formula	space group	system	method	average volume per atom [Å3/atom]	measured
CrNb2Hf2N5	I4/mmm	+2.4% (001) biaxial strain	DFT (PBEsol)	10.9	-
21R-carborundum	R3m	[0001] axis strained uniaxially by -0.5%	DFT (PBEsol)	10.3	unstrained SiC (P3m1): volume 10.33 Å³/atom (diffraction)
CdInAlO4	Imma	-1.2% biaxial strain in the (001) plane	PET-OMat-S (machine-learned potential)	12.4	-
Mn2Sr3SbO8	Pmm2	-	PBE+U	13.6	-
WMo4As3P2	Cm	+2% biaxial strain in the (010) plane	SevenNet-0 (machine-learned potential)	16.2	-
Al7As4Sb3	R3m	-	DFT (PBE)	26.3	-
Zr3HfO8	Pmm2	-	PET-OMAD-S+D3(BJ) (machine-learned potential)	10.8	-
PbGePBi	R3m	-	DFT (PBE)	32.0	-
beta-cobalt metal	-	-	DFT (PBE)	10.9	volume 11.17 Å³/atom (diffraction)
Sn2FeNiSm	I-4m2	at 4 GPa	DFT (PBEsol)	19.4	-
In2NP	P3m1	[1-100] axis strained uniaxially by +0.8%	PBE+D3	20.9	-
aluminium oxide	R-3	+1.6% (0001) biaxial strain	PET-OMat-S+D3(BJ) (machine-learned potential)	9.2	unstrained Al2O3 (R-3c): volume 8.50 Å³/atom (diffraction)